Computed values

Within r2SCAN, TaLaO4 (P2/c) is found to have a computed direct gap Eg,dir of 4.694 eV.
GeSi2O6 (C2) (ε_[100] = +1.2%, uniaxial) was studied in HSE06, where its computed direct gap Eg,dir equals 6.664 eV.
FeRuTe4 (P2/m) was studied in PBEsol (remark: doubtful: the gap is so narrow that the bands may be crossed or inverted), where its computed direct gap Eg,dir equals 0.763 eV.
Within optB88-vdW, AlIn2YN4 (I4/mmm) (at 4 GPa) is found to have a computed direct gap Eg,dir of 0.660 eV.
Within PBEsol, Al6PAs2Sb3 (P3m1) ((0001) in-plane biaxial strain of +2.25%) is found to have a computed direct gap Eg,dir of 0.335 eV.
ZrHf2SiO8 (P-4m2) was studied in PBE, where its computed direct gap Eg,dir equals 1.845 eV.
Al5InN6 (Cm) was studied in WC, where its computed direct gap Eg,dir equals 2.653 eV.
Within HSE06@PBE, Ba2ZrSnO6 (P4/mmm) is found to have a computed direct gap Eg,dir of 4.276 eV. As measured, BaZr0.5Sn0.5O3 (alloy, Pm-3m) has a band gap of 4.2 eV (UV-vis diffuse reflectance at room temperature).
ordered Sn0.25Si0.75 (R3m) was studied in GW (G₀W₀@PBEsol), where its computed direct gap Eg,dir equals 0.765 eV.
A two-dimensional structure of ordered WSe1.5S0.5 was studied in WC, where its computed direct gap Eg,dir equals 1.625 eV.
Within HSE06@PBE, Cs2O (P6_3/mmc) is found to have a computed direct gap Eg,dir of 2.532 eV. In experiments on Cs2O (R-3m), the smallest direct gap is 2.2 eV (powder, 4.2 K, optical absorption).
Within r2SCAN+rVV10, rock-salt PbS is found to have a computed direct gap Eg,dir of 0.578 eV. When it is measured, the smallest direct gap is 0.41 eV (rocksalt, 300 K, direct).
Within GW (G₀W₀@LDA), MgCl2 (P4_2/mnm) ((001) in-plane biaxial strain of +2%) is found to have a computed direct gap Eg,dir of 7.052 eV. Experiment gives unstrained MgCl2 (R-3m) a band gap of 9.2 eV.
Within GW (G₀W₀@PBE), h-BN ((0001) in-plane biaxial strain of -3%) is found to have a computed direct gap Eg,dir of 5.465 eV. Experiment gives BN (hexagonal (layered), P63/mmc) a smallest direct gap of 6.42 eV (film, 300 K, photocurrent excitation spectroscopy).
Ba8As4OH2 (I4/mmm) was studied in HSE03, where its computed direct gap Eg,dir equals 1.040 eV.
Within PBE0, farringtonite Mg3P2O8 (P2_1/c) is found to have a computed direct gap Eg,dir of 7.698 eV.
Within HSE06@PBE, Ge5SiN8 (R-3m) (+2% biaxial strain in the (10-10) plane) is found to have a computed direct gap Eg,dir of 3.013 eV.
cubic SnCaO3 was studied in GW (G₀W₀@PBE), where its computed direct gap Eg,dir equals 3.862 eV.
Within PBE0@PBE, Sn3GeSi2N8 (Pm) ((001) in-plane biaxial strain of +2%) is found to have a computed direct gap Eg,dir of 2.947 eV.
Within PBEsol, BaS2 (C2/c) ((001) in-plane biaxial strain of +2%) is found to have a computed direct gap Eg,dir of 1.643 eV.
monoclinic NiP2 (C2/c) (-0.8% biaxial strain in the (100) plane) was studied in HSEsol, where its computed direct gap Eg,dir equals 1.355 eV. Experiment gives unstrained NiP2 (C2/c) an optical gap of 0.73 eV (300 K, direct).
Within HSE06, InCu2AlO4 (P-3m1) (using the ScCu2InO4 cell parameters) is found to have a computed direct gap Eg,dir of 2.873 eV.
PbZn2Te3 (P3m1) was studied in HSE06@PBE, where its computed direct gap Eg,dir equals 1.813 eV.
Cd3HgS2Se2 (Cm) was studied in PBE, where its computed direct gap Eg,dir equals 0.297 eV.
NbBiLi2O6 (R-3) was studied in LAK, where its computed direct gap Eg,dir equals 2.114 eV.
AlBNP (P-6m2) was studied in r2SCAN+D3(BJ), where its computed direct gap Eg,dir equals 0.622 eV.
Within HSE06@PBE, CsRbSr2I6 (P4/mmm) is found to have a computed direct gap Eg,dir of 4.654 eV.
A two-dimensional structure of ordered GeS0.5Se0.5 (strained -1% along both in-plane axes) was studied in HSE06@PBE, where its computed direct gap Eg,dir equals 1.976 eV.
Within HSE06, PbCdTe2 (P3m1) is found to have a computed direct gap Eg,dir of 2.051 eV.
A two-dimensional structure of PtTe2 (uniaxial ε = +1.5% along the shortest lattice translation) was studied in PBE+SOC, where its computed direct gap Eg,dir equals 0.810 eV.
Within PBEsol, YIn3Sc4N8 (Pm) ((001) in-plane biaxial strain of +1.6%) is found to have a computed direct gap Eg,dir of 1.041 eV.
A two-dimensional structure of ZnSnTe2 was studied in PBE0@PBE, where its computed direct gap Eg,dir equals 2.541 eV.